First-principles data

Crystal; Symmetry; Case; Method; Remark; Result; experiment
alpha-Si3N4; #159; uniaxial strain ε = -1.6% along [11-20]; GFN1-xTB (tight binding); -; cell volume per atom 11.3 Å³ per atom; unstrained Si3N4 (P31c): volume 10.49 Å³/atom (diffraction)
LaY2ScO6; #146; -; MACE-MPA-0 (machine-learned potential); without LO-TO splitting; maximum zone-center phonon frequency (no LO-TO splitting) 587 cm^-1; -
BNbC2; #186; -; RPBE; -; E_form 0.48 eV per atom; -
ScTaPd6; #123; uniaxial strain ε = +1.5% along [001]; CHGNet 0.3.0 (machine-learned potential); -; cell volume per atom 15.9 Å³ per atom; -
RuCo; P3m1; -; PBE; -; "direction-averaged ρλ 6.269 10⁻¹⁶ Ω m²; resistivity–mean free path product in the basal plane 5.597 10⁻¹⁶ Ω m²; (ρλ)_c 8.252 10⁻¹⁶ Ω m²"; -
PdZnAl6; Pmmm; -1% uniaxial strain along [100]; PBE; -; "electronic density of states near the Fermi level (within about 0.2 eV) 0.345 states/eV per atom; E(ε) − E(0) 0.559 meV/atom; uniaxial stress σ (positive in tension) -0.739 GPa"; -
Si3CGe2; #44; +1.5% isotropic strain within the (001) plane; GFN1-xTB (tight binding); -; cell volume per atom 18.5 Å³ per atom; -
BiSBr; -; nanosheet, -0.75% in-plane biaxial strain; PBEsol; doubtful: the k-points may have missed a band edge, or a crossing of bands; ionization potential (IP) 6.64 eV; -
La2TiFeO6; R-3; +1% biaxial strain in the (0001) plane; PBEsol; -; "unit-cell edge length a 5.655 Å; length of lattice vector c 13.11 Å; D_calc 6.549 g/cm^3; avg. NN distance rNN 2.060 Å; minimum distance from Ti to its nearest neighbors 1.963 Å; longest Ti bond length in the first coordination shell 1.963 Å"; -
L11 NiCu; -; +2% isotropic strain within the (0001) plane; TPSS; -; "⟨vF⟩ 3.458 10⁵ m/s; largest local magnetic moment (spin contribution) 0.158 Bohr magnetons"; -
Co3NiC2; #6; +2.4% isotropic strain within the (001) plane; LDA; -; electronic density of states near the Fermi level (within about 0.2 eV) 0.626 states/eV per atom; -
Ga3AlAs4; #156; -; PBE; -; bulk modulus B0 62 GPa; -
TiZrTe4; P2/m; -; rev-vdW-DF2; -; cell volume per atom 28.1 Å³ per atom; -
BaSrTi2O6; #6; -; GW (G₀W₀@PBE); -; computed bandgap energy 3.82 eV; Ba0.5Sr0.5TiO3 (alloy, Pm-3m): optical gap 3.05 eV (film, spin-coated at 5500 rpm on Si, annealed at 850 C, Tauc plot from reflectance)
CdZnTe2; #156; -1.6% isotropic strain within the (0001) plane; bond-order (force field); without LO-TO splitting; maximum zone-center phonon frequency (no LO-TO splitting) 231 cm^-1; -
cubic BaTiO3; -; -; HSE06; -; computed bandgap energy 3.20 eV; band gap 3.41 eV (thermal gap from high-temperature equilibrium conductivity (above 600 C), conductivity minimum vs PO2)
VCo2NiSi2; #31; -; PBE; -; "unit-cell edge length a 3.631 Å; length of lattice vector b 5.661 Å; length of lattice vector c 6.822 Å; D_calc 6.719 g/cm^3; avg. NN distance rNN 2.319 Å"; -
K4Ni2VO6; #12; -; r²SCAN; -; largest local magnetic moment (spin contribution) 0.820 Bohr magnetons; -
InAlP2; #115; -; HSE06@PBE; -; computed direct band gap 2.172 eV; Al0.5In0.5P (alloy, F-43m): smallest direct gap 2.69 eV (film, 5 K)
Sn2Sb2Se5; #8; +0.8% isotropic strain within the (001) plane; PBEsol; -; cell volume per atom 27.7 Å³ per atom; -
Mg2TiGeO6; #146; [0001] axis strained by +1.6%, remaining dimensions unchanged; MACE-MPA-0 (machine-learned potential); -; "E(ε) − E(0) 2.016 meV/atom; uniaxial stress σ (positive in tension) 3.892 GPa"; -
BaGe; #63; uniaxial strain ε = +2% along [100]; PET-MAD-S 1.6 (machine-learned potential); -; cell volume per atom 33.4 Å³ per atom; unstrained BaGe (Cmcm): volume 32.45 Å³/atom (diffraction)
Co3Ni3Cd2C2; P4mm; -; LDA; -; "electronic density of states near the Fermi level (within about 0.2 eV) 0.711 states/eV per atom; largest local magnetic moment (spin contribution) 0.000 Bohr magnetons; configurational energy (Pmmm ordering taken as zero) 4.767 meV/atom"; -
GdCr6Ga6; #71; -; PBE+U; -; "unit-cell edge length a 5.074 Å; length of lattice vector b 8.695 Å; length of lattice vector c 8.762 Å"; -